Simulation summary

Formula; Space group; Case; Functional; Result; expt.
ordered chalcopyrite ZnSnP₂; -; -; PBE; "elastic constant C33 102.3 GPa; elastic constant C44 51.07 GPa; Poisson's ratio (Hill average) 0.251; longitudinal speed of sound in a polycrystal 5.172 km/s; transverse speed of sound in a polycrystal 2.981 km/s; elastic Debye temperature 345.5 K"; Debye temperature = 352 K (chalcopyrite)
hexagonal Zr₂RuC; #194; -; r2SCAN; "elastic constant C33 336.4 GPa; elastic constant C44 59.71 GPa; Poisson's ratio (Hill average) 0.308; longitudinal speed of sound in a polycrystal 6.082 km/s; transverse speed of sound in a polycrystal 3.204 km/s; elastic Debye temperature 426.8 K"; -
tetragonal PbTiO₃; -; (001) biaxial strain, ε = +1.6%; PBEsol; "elastic constant C33 74.02 GPa; elastic constant C44 36.74 GPa; energy relative to the unstrained cell 2.745 meV/atom; Poisson's ratio (Hill average) 0.283; longitudinal speed of sound in a polycrystal 4.439 km/s; transverse speed of sound in a polycrystal 2.440 km/s"; "unstrained PbTiO3 (P4mm): C33 = 70 GPa (single crystal, Brillouin scattering); unstrained PbTiO3 (tetragonal perovskite, P4mm): Poisson's ratio = 0.2; unstrained PbTiO3 (tetragonal, P4mm): C44 = 69 GPa"
rhombohedral InBPSb; #160; (0001) biaxial strain, ε = -1.5%; PBEsol; "elastic constant C33 196.1 GPa; elastic constant C44 36.79 GPa; energy relative to the unstrained cell 5.559 meV/atom; mean in-plane stress, positive in tension -2.685 GPa; Poisson's ratio (Hill average) 0.263; longitudinal speed of sound in a polycrystal 5.195 km/s"; -
AlBNAs; R3m; -1% uniaxial strain along [0001]; PBEsol; "elastic constant C33 363.2 GPa; elastic constant C44 72.12 GPa; energy relative to the unstrained cell 1.332 meV/atom; uniaxial stress, positive in tension -3.457 GPa; Poisson's ratio (Hill average) 0.228; longitudinal speed of sound in a polycrystal 8.312 km/s"; -
scheelite SrWO₄; #88; -; PBEsol; "elastic constant C33 104.2 GPa; elastic constant C44 31.26 GPa; Poisson's ratio (Hill average) 0.305; longitudinal speed of sound in a polycrystal 4.223 km/s; transverse speed of sound in a polycrystal 2.235 km/s; elastic Debye temperature 305.0 K"; -
tetragonal TiMo₂Pt; #131; -; PBEsol; "elastic constant C33 435.6 GPa; elastic constant C44 57.79 GPa; Poisson's ratio (Hill average) 0.338; longitudinal speed of sound in a polycrystal 5.603 km/s; transverse speed of sound in a polycrystal 2.773 km/s; elastic Debye temperature 373.6 K"; -
wurtzite MgSe; -; -; PBEsol; "elastic constant C33 68.27 GPa; elastic constant C44 13.76 GPa; Poisson's ratio (Hill average) 0.363; longitudinal speed of sound in a polycrystal 4.531 km/s; transverse speed of sound in a polycrystal 2.103 km/s; elastic Debye temperature 237.6 K"; -
trigonal RuCu₂Al; #164; -; PBEsol; "elastic constant C33 336.1 GPa; elastic constant C44 68.86 GPa; Drude plasma energy (mean over directions) 5.729 eV; Drude plasma energy (in the basal plane) 6.144 eV; Drude plasma energy (along c) 4.793 eV; resistivity times mean free path, ρλ (mean over directions) 7.698 10⁻¹⁶ Ω m²"; -
Rb2O6IBr; R3m; -; PBEsol; "elastic constant C33 31.34 GPa; elastic constant C44 15.79 GPa; highest zone-centre vibration of the computed cell 774.5 cm⁻¹; energy of mixing from RbO3Br and RbO3I in the R3m structure 11.75 meV/atom; Poisson's ratio (Hill average) 0.223; longitudinal speed of sound in a polycrystal 3.124 km/s"; -
AlB2As3; I-4m2; -; PBEsol; "elastic constant C33 213.1 GPa; elastic constant C44 83.71 GPa; Poisson's ratio (Hill average) 0.218; Vickers hardness (empirical estimate) 11.41 GPa; longitudinal speed of sound in a polycrystal 6.757 km/s; transverse speed of sound in a polycrystal 4.056 km/s"; -
tetragonal W₂Al₃; #139; -; r2SCAN; "elastic constant C33 312.8 GPa; elastic constant C44 109.1 GPa; Drude plasma energy (mean over directions) 4.351 eV; Drude plasma energy (in the basal plane) 4.668 eV; Drude plasma energy (along c) 3.635 eV; resistivity times mean free path, ρλ (mean over directions) 13.44 10⁻¹⁶ Ω m²"; -
trigonal RhCuAl₂; #156; -; PBEsol; "elastic constant C33 266.4 GPa; elastic constant C44 39.85 GPa; Drude plasma energy (mean over directions) 6.312 eV; Drude plasma energy (in the basal plane) 6.275 eV; Drude plasma energy (along c) 6.387 eV; resistivity times mean free path, ρλ (mean over directions) 8.619 10⁻¹⁶ Ω m²"; -
trigonal ZrSiC₂; #156; -; PBEsol; "elastic constant C33 226.3 GPa; elastic constant C44 32.37 GPa; Poisson's ratio (Hill average) 0.357; longitudinal speed of sound in a polycrystal 7.201 km/s; transverse speed of sound in a polycrystal 3.396 km/s; elastic Debye temperature 481.7 K"; -
trigonal SrZn₂As₂; #164; -; PBE; "elastic constant C33 98.56 GPa; elastic constant C44 24.24 GPa; Poisson's ratio (Hill average) 0.253; longitudinal speed of sound in a polycrystal 4.276 km/s; transverse speed of sound in a polycrystal 2.458 km/s; elastic Debye temperature 286.0 K"; -
tetragonal B₃N₂P; #119; -; PBEsol; "elastic constant C33 567.7 GPa; elastic constant C44 293.0 GPa; Poisson's ratio (Hill average) 0.147; Vickers hardness (empirical estimate) 38.18 GPa; longitudinal speed of sound in a polycrystal 13.55 km/s; transverse speed of sound in a polycrystal 8.713 km/s"; -
trigonal AlBN₂; #156; -; PBEsol; "elastic constant C33 641.7 GPa; elastic constant C44 118.6 GPa; Poisson's ratio (Hill average) 0.264; Vickers hardness (empirical estimate) 21.36 GPa; longitudinal speed of sound in a polycrystal 11.52 km/s; transverse speed of sound in a polycrystal 6.523 km/s"; -
rhombohedral Ca₂NH; #166; -; PBEsol; "elastic constant C33 78.97 GPa; elastic constant C44 31.36 GPa; Poisson's ratio (Hill average) 0.205; longitudinal speed of sound in a polycrystal 6.582 km/s; transverse speed of sound in a polycrystal 4.011 km/s; elastic Debye temperature 528.4 K"; -
hexagonal Ta₂WCN₂; #187; -; PBEsol; "elastic constant C33 769.6 GPa; elastic constant C44 230.6 GPa; Drude plasma energy (mean over directions) 2.345 eV; Drude plasma energy (in the basal plane) 2.814 eV; Drude plasma energy (along c) 0.812 eV; resistivity times mean free path, ρλ (mean over directions) 26.00 10⁻¹⁶ Ω m²"; -
trigonal TaWMoAs₃; #156; -; r2SCAN; "elastic constant C33 399.3 GPa; elastic constant C44 168.9 GPa; Drude plasma energy (mean over directions) 4.187 eV; Drude plasma energy (in the basal plane) 3.753 eV; Drude plasma energy (along c) 4.943 eV; resistivity times mean free path, ρλ (mean over directions) 13.64 10⁻¹⁶ Ω m²"; -
rhombohedral Ti₃Mo₃Al₂; #155; -; PBEsol; "elastic constant C33 264.9 GPa; elastic constant C44 66.77 GPa; Poisson's ratio (Hill average) 0.342; longitudinal speed of sound in a polycrystal 6.193 km/s; transverse speed of sound in a polycrystal 3.037 km/s; elastic Debye temperature 408.5 K"; -
ZrW3Al2C2; P3m1; -; r2SCAN; "elastic constant C33 331.8 GPa; elastic constant C44 152.7 GPa; Poisson's ratio (Hill average) 0.247; longitudinal speed of sound in a polycrystal 5.814 km/s; transverse speed of sound in a polycrystal 3.368 km/s; elastic Debye temperature 461.5 K"; -
layered LiRhO₂; -; -; PBEsol; "elastic constant C33 162.1 GPa; elastic constant C44 35.11 GPa; Poisson's ratio (Hill average) 0.328; longitudinal speed of sound in a polycrystal 5.610 km/s; transverse speed of sound in a polycrystal 2.842 km/s; elastic Debye temperature 450.3 K"; -
hexagonal HfB₂; -; -; PBEsol; "elastic constant C33 475.9 GPa; elastic constant C44 276.5 GPa; Poisson's ratio (Hill average) 0.135; longitudinal speed of sound in a polycrystal 7.293 km/s; transverse speed of sound in a polycrystal 4.736 km/s; elastic Debye temperature 723.8 K"; Poisson's ratio = 0.12 (polycrystal), Debye temperature = 499 K (calorimetric, low-temperature heat capacity)
rhombohedral ordered Mg₀.₅Zn₀.₅Se; #166; (0001) biaxial strain, ε = +1%; PBEsol; "elastic constant C33 126.9 GPa; elastic constant C44 27.69 GPa; energy relative to the unstrained cell 1.560 meV/atom; mean in-plane stress, positive in tension 1.400 GPa; Poisson's ratio (Hill average) 0.336; longitudinal speed of sound in a polycrystal 4.419 km/s"; -
trigonal Au₂CuIn; #156; -; PBEsol; "elastic constant C33 193.8 GPa; elastic constant C44 35.81 GPa; Drude plasma energy (mean over directions) 6.514 eV; Drude plasma energy (in the basal plane) 6.426 eV; Drude plasma energy (along c) 6.688 eV; resistivity times mean free path, ρλ (mean over directions) 12.42 10⁻¹⁶ Ω m²"; -
trigonal GaAl₂P₃; #156; -; PBEsol; "elastic constant C33 168.7 GPa; elastic constant C44 42.16 GPa; Poisson's ratio (Hill average) 0.265; Vickers hardness (empirical estimate) 7.235 GPa; longitudinal speed of sound in a polycrystal 7.134 km/s; transverse speed of sound in a polycrystal 4.034 km/s"; -
rutile-type RuO₂; -; -; PBEsol; "elastic constant C33 579.0 GPa; elastic constant C44 115.5 GPa; Poisson's ratio (Hill average) 0.347"; -
tetragonal KNaTe; #129; -; PBEsol; "elastic constant C33 30.39 GPa; elastic constant C44 9.32 GPa; Poisson's ratio (Hill average) 0.270; longitudinal speed of sound in a polycrystal 3.191 km/s; transverse speed of sound in a polycrystal 1.791 km/s; elastic Debye temperature 183.2 K"; -
tetragonal ZrSiO; #129; -; PBEsol; "elastic constant C33 431.5 GPa; elastic constant C44 103.0 GPa; Poisson's ratio (Hill average) 0.233; longitudinal speed of sound in a polycrystal 7.772 km/s; transverse speed of sound in a polycrystal 4.584 km/s; elastic Debye temperature 642.9 K"; -
hexagonal Ta₂MoN₃; #174; -; PBEsol; "elastic constant C33 612.7 GPa; elastic constant C44 155.9 GPa; Drude plasma energy (mean over directions) 4.245 eV; Drude plasma energy (in the basal plane) 4.330 eV; Drude plasma energy (along c) 4.072 eV; resistivity times mean free path, ρλ (mean over directions) 12.34 10⁻¹⁶ Ω m²"; -
NaInSe2; R-3m; +2.4% biaxial strain in the (0001) plane; PBEsol; "elastic constant C33 52.62 GPa; elastic constant C44 22.03 GPa; energy relative to the unstrained cell 7.485 meV/atom; mean in-plane stress, positive in tension 2.230 GPa; Poisson's ratio (Hill average) 0.243; longitudinal speed of sound in a polycrystal 3.633 km/s"; -